ScTi2Nb in Fm-3m / DFT (PBE) / net magnetic moment μ 0.00 Bohr magnetons per atom
As₂MnTi in P3̄m1 / r2SCAN meta-GGA / volume 17.4 Å^3/atom
As₂CuGaLi₂ in I4̄2d / r2SCAN meta-GGA / enthalpy of formation -0.51 eV/atom
AuHo₂ in I4/mmm / r2SCAN meta-GGA / D_calc 11.34 g/cm^3 / energy above the convex hull of competing phases 120 meV/atom / N(EF) 0.64 per eV per atom
Gd2MoO6 in P-1 / DFT (PBE) / enthalpy of formation -2.89 eV/atom
Si2B11O10S7 in P-3 / r2SCAN meta-GGA / enthalpy of formation -1.65 eV/atom
GdPbPd in P6̄2m / DFT (PBE) / enthalpy of formation -0.72 eV/atom
half-Heusler NiSnU / r2SCAN meta-GGA / maximum on-site magnetic moment 1.94 μB / spontaneous magnetization 0.00 T / abs((N_↑ − N_↓)/(N_↑ + N_↓)) at EF 0.0 % / E(lowest non-FM order) − E(FM) -28 meV per magnetic atom
C₃Ge₄Mn₆Th₄ in C2/m / r2SCAN meta-GGA / maximum on-site magnetic moment 2.96 μB / spontaneous magnetization 0.00 T / abs((N_↑ − N_↓)/(N_↑ + N_↓)) at EF 0.0 % / E(lowest non-FM order) − E(FM) -236 meV per magnetic atom
hexagonal FeInO3 in P63/mmc / r2SCAN meta-GGA / net magnetic moment μ 0.00 Bohr magnetons per atom
HfNTe in P4/nmm / r2SCAN+rVV10 / D_calc 8.22 g/cm^3 / energy above the convex hull of competing phases 177 meV/atom / cohesion energy 5.89 eV/atom / N(EF) 0.25 per eV per atom
AlHO₅S in C2/c / r2SCAN meta-GGA / enthalpy of formation -2.00 eV/atom
CdLu₂O₆Sn in Pm / r2SCANh / volume 12.6 Å^3/atom
AgCoP2Se6 in P2/c / r2SCAN+rVV10 / enthalpy of formation -0.23 eV/atom
ZrCrP in Pnma / DFT (PBE) / D_calc 6.44 g/cm^3 / energy above the convex hull of competing phases 4 meV/atom / cohesion energy 5.55 eV/atom / N(EF) 0.51 per eV per atom
Cl₆Cs₂LiMn in C2/m / r2SCAN+U+rVV10 / D_calc 3.38 g/cm^3 / energy above the convex hull of competing phases -10 meV/atom
BiKP₂S₆ in P2₁ / r2SCAN meta-GGA / D_calc 3.32 g/cm^3 / energy above the convex hull of competing phases -28 meV/atom / cohesion energy 3.39 eV/atom
LuMn2P2 in I4/mmm / r2SCAN meta-GGA / maximum on-site magnetic moment 2.34 μB / spontaneous magnetization 0.77 T / abs((N_↑ − N_↓)/(N_↑ + N_↓)) at EF 17 % / E(lowest non-FM order) − E(FM) 46 meV per magnetic atom
BeLi₂Se₂ in P4̄m2 / HSE06 hybrid DFT / calculated energy band gap 2.96 eV
cinnabar (HgS) in P3121 / r2SCAN+rVV10 / net magnetic moment μ 0.00 Bohr magnetons per atom
CdMn₃N in Pm3̄m / r2SCAN meta-GGA (remark: the magnetic order is undecided) / maximum on-site magnetic moment 3.20 μB / spontaneous magnetization 1.83 T / abs((N_↑ − N_↓)/(N_↑ + N_↓)) at EF 52 % / E(lowest non-FM order) − E(FM) 4 meV per magnetic atom
Al₃As₃Te₂Zn₂ in Imm2 / r2SCANh / enthalpy of formation -0.61 eV/atom
K3Mn2Cl7 in I4/mmm / r2SCAN+U / D_calc 2.46 g/cm^3 / energy above the convex hull of competing phases 5 meV/atom [observed: density = 2.45 g/cm³ (K3Mn2Cl7 type, tetragonal, pycnometry)]
Rh2TlGa in P63/mmc / r2SCAN meta-GGA / D_calc 11.79 g/cm^3 / cohesion energy 4.16 eV/atom / N(EF) 0.50 per eV per atom
RbOsOF4 in C2/m / r2SCAN+rVV10 / net magnetic moment μ 0.00 Bohr magnetons per atom
Ca₂CoNiSi₆ in Amm2 / r2SCAN meta-GGA (remark: the magnetic order is undecided) / net magnetic moment μ 0.00 Bohr magnetons per atom
As₂Be₂Mg in P3̄m1 / r2SCAN+rVV10 / calculated dE_g/d ln V 1.10 eV / hydrostatic pressure coefficient of Eg -13.3 meV per GPa / calculated hydrostatic deformation potential of the lowest direct gap (dE_g^dir/dlnV) -3.18 eV
HO₂Y in R3 / DFT (PBE) / D_calc 4.53 g/cm^3 / energy above the convex hull of competing phases 48 meV/atom / cohesion energy 5.77 eV/atom
1T-MnS₂ / r2SCAN meta-GGA / D_calc 3.38 g/cm^3 / cohesion energy 3.83 eV/atom [observed: MnS2 (Pa-3): density = 3.463 g/cm³ (specific gravity relative to water)]
Bi₂Cd₂KNa in Amm2 / r2SCAN meta-GGA / net magnetic moment μ 0.00 Bohr magnetons per atom
CuI₃O₉ in R3̄ / r2SCAN+rVV10 (remark: the magnetic order is undecided) / maximum on-site magnetic moment 1.02 μB / spontaneous magnetization 0.13 T / E(lowest non-FM order) − E(FM) 0.1 meV per magnetic atom
fergusonite YNbO4 in C2/c / HSE06 hybrid DFT / calculated energy band gap 5.28 eV [observed: band gap = 4.55 eV (monoclinic fergusonite, powder, UV-vis diffuse reflectance)]